Calculated properties

Crystal & Space group & Case & Theory & Result & lab value \\
\hline
hexagonal pentatitanium trisilicide (Ti$_5$Si$_3$) & P6$_3$/mcm & - & HISS & N(E) within ~0.4 eV of E$_F$ 0.384 states/eV per atom & - \\
rhombohedral Al$_5$Ga$_3$Sb$_8$ & R3m & - & r²SCAN+D3(BJ) & formation energy -0.22 eV per atom & - \\
rhombohedral Hg$_3$MgSeTe$_3$(11$\bar{2}$0) surface & R3m & thickness t = 4.5 Å & WC & conduction band minimum below the vacuum level 3.57 eV & - \\
tetragonal Al$_4$AgPd$_3$Y$_2$ & P$\bar{4}$m2 & - & rev-vdW-DF2 & N(E) within ~0.4 eV of E$_F$ 0.611 states/eV per atom & - \\
TiPtAuCu & I-4m2 & (100) surface, 7.8 Å film & DFT (PBEsol) & calculated E$_{gap}$ 0.00 eV & - \\
orthorhombic SnCdTlKTe$_4$(010) surface & I222 & thickness t = 4.2 Å & HSE06 hybrid DFT & ionization potential (IP) 5.80 eV & - \\
Ca2Au3Zn6 & P31m & neutral Au interstitial, 33-atom cell & r²SCAN+SOC & N(E) within ~0.4 eV of E$_F$ 0.365 states/eV per atom & - \\
rutile germanium dioxide & - & - & GW (G0W0@r²SCAN) & calculated largest energy gap near the Fermi level 4.272 eV; calculated highest occupied to lowest unoccupied eigenvalue gap 4.272 eV & band gap 4.68 eV (rutile, 10 K, optical absorption) \\
tetragonal Au$_4$ZrSc$_5$ & P4/mmm & $\mathrm{Ag_{Au}}$ (site 2 of 2), site fraction 1/16 & r2SCAN meta-GGA & N(E) within ~0.4 eV of E$_F$ 0.845 states/eV per atom & - \\
orthorhombic Nb$_3$B$_4$(100) surface & Immm & thickness t = 4.7 Å & DFT (PBEsol) & surface energy σ 3.58 J m⁻² & - \\
monoclinic AgRbS$_3$ & C2/c & - & DFT-LDA & electron effective mass 0.54 m₀ & - \\
tetragonal V$_5$Se$_4$ & I4/m & - & HSE12s & N(E) within ~0.4 eV of E$_F$ 0.415 states/eV per atom & - \\
HfTi3Mn2 & P4/mmm & - & PET-OMat-S (machine-learned potential) & c$_{44}$ 24.92 GPa; ν (Hill average) 0.366; speed of sound (longitudinal, polycrystalline) 4.720 km/s; polycrystalline transverse sound velocity 2.170 km/s; elastic Debye temperature θ$_D$ 292.6 K & - \\
tetragonal CdNa$_2$GeSe$_4$ & I$\bar{4}$ & $\mathrm{Sb_{Ge}}$, site fraction 1/4 & DFT (PBEsol) & total spin moment m$_s$ of the cell 0.926 μ_B; largest local spin magnetic moment μ$_{spin}$ 0.127 μ_B & - \\
rhombohedral SnPbPo$_2$(10$\bar{1}$0) surface & R$\bar{3}$m & thickness t = 8.0 Å & HISS & calculated E$_{gap}$ 0.96 eV & - \\
tetragonal PdRb$_2$H$_4$(100) surface & P4$_2$/mnm & thickness t = 5.8 Å & r2SCAN meta-GGA & conduction band minimum below the vacuum level 1.09 eV & - \\